With DFT-r2SCAN, we obtain for monoclinic Fe3Sr8N8 (C2/m) a volume of 18.8 A^3/atom. Measurements on it find a volume of 18.96 Å³/atom (295 K, diffraction).

With DFT-r2SCAN, we obtain for ZrTiSi2 (Pmc21) an E_form of -0.84 eV atom⁻¹.

With DFT-r2SCAN, we obtain for tetragonal InLa2Ge2(301) surface (P4/mbm) a work function φ of 3.32 eV.

Calculations on chalcopyrite MgSiP2 (I-42d) with DFT-r2SCAN yield an E_form of -0.53 eV atom⁻¹.